Ca13Pt2Cd2 (Immm) | r2SCAN | average volume per atom 33.7 A^3/atom
RbKO (R-3m) | vdW-DF3-opt2 | average volume per atom 25.6 A^3/atom
Gd4O5F2 (R-3m) | r2SCAN | average volume per atom 14.0 A^3/atom
ScZr7Co16In8 (Fm-3m) | r2SCAN | average volume per atom 15.6 A^3/atom
Ba2ScUO6 (Fm-3m) | r2SCAN | average volume per atom 15.4 A^3/atom
MnWMoO7 (R3) | r²SCAN+U | average volume per atom 19.9 A^3/atom
SrCrO2 (P4/mmm) | r²SCAN+U | average volume per atom 13.6 A^3/atom
Cs2Rh2Sn3O10 (C2/m) | r2SCAN | average volume per atom 14.1 A^3/atom
KH (Fm-3m) | PBE | average volume per atom 23.1 A^3/atom; vs expt.: volume = 23.15 Å³/atom (diffraction)
Ba2H3PO3(HPO3)2 (P1) | r2SCAN | average volume per atom 14.4 A^3/atom
sodium hydrogen difluoride (P6_3/mmc) | rev-vdW-DF2 | average volume per atom 14.3 A^3/atom; vs expt.: NaHF2 (R-3m): volume = 11.98 Å³/atom (diffraction)
ZnCl2 (P42/nmc) | r2SCAN | average volume per atom 25.0 A^3/atom; vs expt.: ZnCl2 (P21/c): volume = 25.10 Å³/atom (diffraction)